Computed values

Within r²SCAN, YIr3Ga2 (space group P6/mmm, No. 191) is found to have a maximum zone-center phonon frequency without the nonanalytic correction of 298 1/cm and a lowest optical phonon frequency of -39 1/cm.

RbCu4S3 (space group Cmcm, No. 63) was studied in r²SCAN+rVV10, where its formation enthalpy equals -0.49 eV/atom.

Within perturbation theory for the dielectric response (r²SCAN), CsCu3S2 (space group P-3m1) is found to have an electronic dielectric constant used for the polaron calculation of 5.00.

Within a learned potential, at 300 K with vibrations, on a structure that the potential relaxed and DFT didn't, LiZn2FeO4 (space group I4/mmm) is found to have a volume at 300 K from a machine-learned potential including vibrational effects of 9.42 Å^3/atom.

Li5InO4 (space group C2/m, No. 12) was studied in r²SCAN+rVV10, where its net spin moment equals 0.00 μB/atom.

Within r²SCAN+rVV10, tetragonal perovskite lead titanate is found to have an average volume per atom of 12.7 Å^3/atom. Experiment gives PbTiO3 (P4mm) a volume of 12.68 Å³/atom (298 K, diffraction).

Ag2PbSiS4 (space group Ama2, No. 40) was studied in HSE, where its calculated bandgap energy equals 2.26 eV. Experiment gives Ag2PbSiS4 (orthorhombic) a band gap of 1.87 eV.

La4PaCoRu (space group Cc) was studied in r²SCAN, where its net spin moment equals 0.00 μB/atom.

Cu3Ga7S12 (space group P-4, No. 81) was studied in r²SCAN, where its r2SCAN electronic dielectric constant equals 6.37.

Li2BiInS4 (space group C2/c, No. 15) was studied in r²SCAN, where its average volume per atom equals 20.3 Å^3/atom.

Within r²SCAN, thorium oxysulfide (space group P4/nmm, No. 129) is found to have a r2SCAN starting-point direct band gap of 1.50 eV. Experimentally, it has a band gap of 2.22 eV (single crystal, single-crystal optical absorption).

NaBeSb (space group P63/mmc, No. 194) was studied in HSE06, of the electrons alone, at long wavelengths, where its double refraction equals 0.455 and its refraction index equals 2.904.

Ba2CrS2Br2 (space group I4/mmm, No. 139) was studied in r²SCAN+rVV10, where its average electron effective mass equals 0.65 mₑ.

Within r²SCAN+rVV10, NaLiRa2F6 (space group Fm-3m, No. 225) is found to have an average volume per atom of 14.1 Å^3/atom.

Within r²SCAN, Cs2Sr2W3O12 (space group C2) is found to have an average volume per atom of 19.9 Å^3/atom.

Zn2In(BO3)I2 (space group R3, No. 146) was studied in r²SCAN, where its average volume per atom equals 25.4 Å^3/atom.

Sn2SI2 (space group R-3m, No. 166) was studied in r²SCAN, averaged at 300 K, where its direction-averaged hole mass equals 0.25 mₑ.

Within r²SCAN, Ac2MgO4 (space group I4/mmm) is found to have an electronic contribution to the dielectric constant of 4.26, a lowest optical phonon frequency at Γ of 19 1/cm, a maximum phonon frequency ω_max at Γ (with NAC) of 684 1/cm and an average polar-mode frequency ⟨ω⟩ of 136 1/cm.

Within r²SCAN, Li7Ti2Al3 (space group P4mm, No. 99) (remark: the magnetic order is undecided) is found to have a maximum local magnetic moment of 0.78 μ_B, a saturation magnetization of 0.10 T, an absolute value of the spin polarization at EF of 12 % and an energy gain of the FM state over the most stable alternative spin configuration of 1 meV per magnetic atom.

Within r²SCAN+rVV10, from the Fermi surface, SrTl5PbH (space group P4/nmm, No. 129) is found to have a mean plasma frequency of 4.99 eV.

Hf2InB2 (space group P63/mmc, No. 194) was studied in r²SCAN+rVV10, where its net spin moment equals 0.00 μB/atom.

Within GGA-PBEsol, ZnMoO4·H2O (space group P-1, No. 2) is found to have a formation enthalpy of -1.58 eV/atom.

Within an independent-particle absorption spectrum (r²SCAN+D4, shifted to HSE06's gap), antimony telluroiodide (space group C2/m, No. 12) is found to have an independent-particle electronic dielectric constant of 11.31, a static birefringence Δn (IPA) of 0.618, a static refractive index in the independent-particle approximation of 3.36 and a calculated absorption onset relative to the band gap of 0.49 eV.

CaI2·H2O (space group Imm2, No. 44) was studied in r²SCAN+rVV10, where its net spin moment equals 0.00 μB/atom.

NiCuBe2 (space group Fm-3m, No. 225) was studied in r²SCAN, where its formation enthalpy equals -0.26 eV/atom.

K3(NO2)2I (space group C2/m) (element: O) was studied in BSE on r²SCAN, where its E_CBM − E_peak for the first O K-edge XANES peak (BSE) equals 6.3 eV and its O K-edge XLD equals 8.859 Mb.

Zr3Te (space group I-4, No. 82) was studied in r²SCAN, where its calculated bandgap energy equals 0.00 eV.

CsRbGeF4 (space group Pnma, No. 62) was studied in r²SCAN+rVV10, where its volumetric mass density equals 4.22 g/cm³, its E_hull (compound itself excluded from the hull) equals 81 meV atom⁻¹ and its crystal binding energy relative to isolated atoms equals 4.05 eV/atom.

KLaCdO3 (space group R3m) was studied in HSE, where its calculated direct gap Eg^dir equals 3.01 eV.

CsMg2InF6 (space group Fm-3m, No. 225) was studied in r²SCAN+rVV10, where its volumetric mass density equals 4.89 g/cm³, its E_hull (compound itself excluded from the hull) equals 90 meV atom⁻¹ and its crystal binding energy relative to isolated atoms equals 4.49 eV/atom.

Within r²SCAN, Ba2MgCdTe4 (space group Pmc21) is found to have a net spin moment of 0.00 μB/atom.

KAg (space group Fm-3m) was studied in HSE, where its net spin moment equals 0.00 μB/atom.